DFT results

trigonal RbLiZrF6 (P312, no. 149), same cell size and shape as RbLiTiF6
functional: GW (G₀W₀@PBEsol)
calculated band gap: 11.1 eV

orthorhombic thionyl fluoride (Pca21, no. 29)
functional: rVV10
calculated lowest direct band-gap energy E_dir: 4.768 eV

Cu3Ti-type Cu3Sn, -3.6% biaxial (010) strain at constant perpendicular cell length
functional: PBEsol+D3(BJ)
electronic DOS in a window of about ±0.2 eV centered on the Fermi energy: 0.244 states/eV per atom

monoclinic KLaTi2O6 (C2/m, no. 12), uniaxial strain ε = +2% along [010]
functional: r²SCAN+D3(BJ)-ATM
average volume per atom: 17 Å³ per atom

cubic BaMg3Te4 (Pm-3m, no. 221)
functional: DFT (PBEsol)
G_VRH: 21.67 GPa
modulus of elasticity (Hill average): 55.32 GPa
highest zone-center phonon frequency of the computed cell: 188.9 1/cm
Poisson's ratio (Voigt–Reuss–Hill average): 0.276
polycrystalline P-wave velocity: 3.822 km s⁻¹
v_t (polycrystal): 2.124 km s⁻¹

rhombohedral LaPt2Al (R-3m, no. 166)
functional: DFT (PBEsol)
formation energy: -1.1 eV/atom

monoclinic Fe6Co4NiPd (C2/m, no. 12)
functional: DFT (LDA)
remark: doubtful: it includes the strain energy of another functional's geometry
formation energy: 0.1 eV/atom

CsRbInBr5 (Pmmm)
functional: WC
remark: doubtful: it includes the strain energy of another functional's geometry
enthalpy of mixing ΔH_mix from the P4/mmm end members Cs2InBr5 and Rb2InBr5: 0.050 meV per atom

rhombohedral ordered Sr0.5Ca0.5O (R-3m, no. 166), ε_biax = -4.5% in the (11-20) plane
functional: hybrid DFT (HSE06)
calculated band gap: 4.7 eV

scheelite lanthanum niobate, uniaxial strain ε = -1.5% along [001]
functional: GW (G₀W₀@HSE06)
calculated band gap: 6.4 eV
experimental value: unstrained LaNbO4 (monoclinic fergusonite, C2/c): band gap = 4.35 eV (powder, UV-vis diffuse reflectance)

monoclinic CaGeAs2O8 (C2/m, no. 12)
functional: QSGW
calculated band gap: 6.9 eV

monoclinic ScCuO2 (C2/m, no. 12)
functional: DFT (PBEsol)
remark: doubtful: it relaxed to a cell whose proportions differ from the given one's by over 8%
average volume per atom: 13 Å³ per atom
experimental value: ScCuO2 (P63/mmc): volume = 12.78 Å³/atom (200 K, diffraction)